{"compound": "CoNiSi4", "space_group": "P4/mmm", "method": "SevenNet-0 (machine-learned potential)", "cell volume per atom [Å³ per atom]": 13.1}
{"compound": "Ba1 O6 Sr1 Zr2", "space_group": "Fm-3m, cubic", "method": "PBEsol", "cell volume per atom [Å³ per atom]": 14.4}
{"compound": "L12 Ni3Ge", "space_group": "Pm-3m", "method": "vdW-DF2", "cell volume per atom [Å³ per atom]": 12.5}
{"compound": "Ba2ZrSnO6", "space_group": "Fm-3m", "method": "LDA", "cell volume per atom [Å³ per atom]": 14.1}
{"compound": "IrNi3Ge2Si2", "space_group": "Pm", "method": "revPBE", "cell volume per atom [Å³ per atom]": 13.8}
{"compound": "NbN", "space_group": "Fm-3m", "system": "at 4 GPa", "method": "rVV10", "cell volume per atom [Å³ per atom]": 10.9, "experimental value": "NbN (Fm-3m) at ambient pressure: volume = 10.50 Å³/atom (diffraction)"}
{"compound": "Cu6GaBi", "space_group": "P-6m2", "system": "+0.5% biaxial strain in the (0001) plane", "method": "PET-OMat-S (machine-learned potential)", "cell volume per atom [Å³ per atom]": 14.5}
{"compound": "Bi3 Sb1 Te6", "space_group": "R3m, rhombohedral", "system": "-1% biaxial strain in the (0001) plane", "method": "LDA", "cell volume per atom [Å³ per atom]": 32.4}
{"compound": "gupeiite (triiron silicide)", "method": "PBE", "cell volume per atom [Å³ per atom]": 11.1, "experimental value": "volume = 11.34 Å³/atom (diffraction)"}
{"compound": "N2 W1 Zr1", "space_group": "P-6, hexagonal", "system": "-1.5% biaxial strain in the (10-10) plane", "method": "PBE", "cell volume per atom [Å³ per atom]": 11.7}
{"compound": "HfTi3Si2Ge2", "space_group": "Pmm2", "method": "PET-OMAD-S (machine-learned potential)", "cell volume per atom [Å³ per atom]": 15.7}
{"compound": "Ba1 Ca1 O6 Sn2", "space_group": "P4/mmm, tetragonal", "method": "r²SCAN", "cell volume per atom [Å³ per atom]": 13.6}
{"compound": "Cu3 Sb4 V2", "space_group": "P63/mmc, hexagonal", "system": "-1.5% uniaxial strain along [1-100]", "method": "RPBE", "cell volume per atom [Å³ per atom]": 19.6}
{"compound": "24R-silicon carbide", "system": "-0.5% biaxial strain in the (0001) plane", "method": "PET-MAD-S 1.6+D3(BJ) (machine-learned potential)", "cell volume per atom [Å³ per atom]": 10.1, "experimental value": "unstrained SiC (24-layer polytype, R3m): volume = 10.37 Å³/atom (diffraction)"}
{"compound": "wurtzite AlSb", "space_group": "P63mc", "method": "WC", "cell volume per atom [Å³ per atom]": 29.6, "experimental value": "AlSb (F-43m): volume = 28.86 Å³/atom (diffraction)"}
{"compound": "Fe3 In1 Rh4", "space_group": "Pmmm, orthorhombic", "method": "PBEsol", "cell volume per atom [Å³ per atom]": 13.8}
{"compound": "Fe3 O6 S1", "space_group": "R3, rhombohedral", "system": "at 5 GPa", "method": "r²SCAN", "cell volume per atom [Å³ per atom]": 11.1}
{"compound": "MgCu3O4", "space_group": "P3m1", "method": "SevenNet-0 (machine-learned potential)", "cell volume per atom [Å³ per atom]": 11.8}
{"compound": "orthorhombic iron ditelluride", "method": "r2SCAN+SOC", "cell volume per atom [Å³ per atom]": 21.2, "experimental value": "volume = 21.44 Å³/atom (diffraction)"}
{"compound": "Mo3ReS8", "space_group": "P-6m2", "system": "at 1.5 GPa", "method": "GFN1-xTB (tight binding)", "remark": "doubtful: it relaxed to a cell whose proportions differ from the given one's by over 8%", "cell volume per atom [Å³ per atom]": 17.3}
{"compound": "Cu1 O4 Sn3", "space_group": "P4mm, tetragonal", "system": "-1% biaxial strain in the (001) plane", "method": "rev-vdW-DF2", "cell volume per atom [Å³ per atom]": 16.6}
{"compound": "GaAlP2", "space_group": "Cm", "method": "vdW-DF-cx", "cell volume per atom [Å³ per atom]": 20.9}
{"compound": "SiO2", "space_group": "Fddd", "method": "rigid-ion Morse (force field)", "cell volume per atom [Å³ per atom]": 13.8, "experimental value": "SiO2 (P3221): volume = 13.03 Å³/atom (diffraction)"}
{"compound": "Ge5 Si9", "space_group": "R3m, rhombohedral", "method": "PET-OMAD-S (machine-learned potential)", "cell volume per atom [Å³ per atom]": 20.9}
{"compound": "Al1 N2 Sc1", "space_group": "R-3m, rhombohedral", "system": "-1% biaxial strain in the (0001) plane", "method": "CHGNet 0.3.0+D3(BJ) (machine-learned potential)", "cell volume per atom [Å³ per atom]": 9.5}
{"compound": "Bi1 O6 Pb2 Ta1", "space_group": "Fm-3m, cubic", "method": "SevenNet-l3i5 (machine-learned potential)", "cell volume per atom [Å³ per atom]": 15.9}
{"compound": "cubic CaVO3", "space_group": "Pm-3m, cubic", "system": "at 3 GPa", "method": "CHGNet 0.3.0 (machine-learned potential)", "cell volume per atom [Å³ per atom]": 11.2}
{"compound": "Co1 Cu1 Ti2", "space_group": "P4mm, tetragonal", "method": "PBE", "cell volume per atom [Å³ per atom]": 13.9}
{"compound": "Sn4SSe2Te", "space_group": "Pm", "method": "rev-vdW-DF2", "cell volume per atom [Å³ per atom]": 28.1}
{"compound": "Nb1 P2 Ta1", "space_group": "Imm2, orthorhombic", "system": "-0.5% biaxial strain in the (010) plane", "method": "PET-OMat-S (machine-learned potential)", "cell volume per atom [Å³ per atom]": 16.0}
{"compound": "1T-TiSe2", "space_group": "P-3m1", "method": "optB88-vdW", "cell volume per atom [Å³ per atom]": 22.6, "experimental value": "volume = 21.80 Å³/atom (diffraction)"}
{"compound": "Nb3 Pb1", "space_group": "Pm-3m, cubic", "method": "r²SCAN", "cell volume per atom [Å³ per atom]": 19.2, "experimental value": "Nb3 Pb1 (Pm-3n): volume = 18.96 Å³/atom (diffraction)"}